Simulation summary

Formula	Symmetry	Case	lab value	Theory	Remark	Result
Fe₅Co₂Pd₂Ni	Amm2	-	-	EAM (force field)	doubtful: it relaxed to a cell whose proportions differ from the given one's by over 8%; without LO-TO splitting	top zone-centre optical mode 302 cm^-1
Sb₄SeTe₅	P1	(100) plane strained biaxially by +2%	-	HSE06@PBE	-	calculated direct band gap 0.439 eV
GaBAsSb	Immm	-	-	WC	-	DOS within ~0.2 eV of E_F 0.415 states/eV per atom; avg. Fermi velocity v_F 9.408 10⁵ m/s
Hg₂HfSe₄	I4̄	-	-	DFT (PBEsol)	-	calculated band gap E_g 1.0 eV
CoAg₃Cu₂Sn₆	P3̄m1	-	-	DFT (LDA)	-	ΔE_f 0.0 eV per atom
trimagnesium diarsenide	Pn3̄m	(001) plane strained biaxially by +2.4%	unstrained Mg3As2 (Pn-3m): volume = 22.70 Å³/atom (diffraction)	DFT (LDA)	-	volume 23 A^3/atom
HfTi₃O₈	Pm	+2% biaxial (001) strain at constant perpendicular cell length	-	DFT (PBE)	-	CBM effective mass 1.18 m_0
rock-salt magnesium selenide	-	-	-	DFT (PBE)	-	static ε_r 19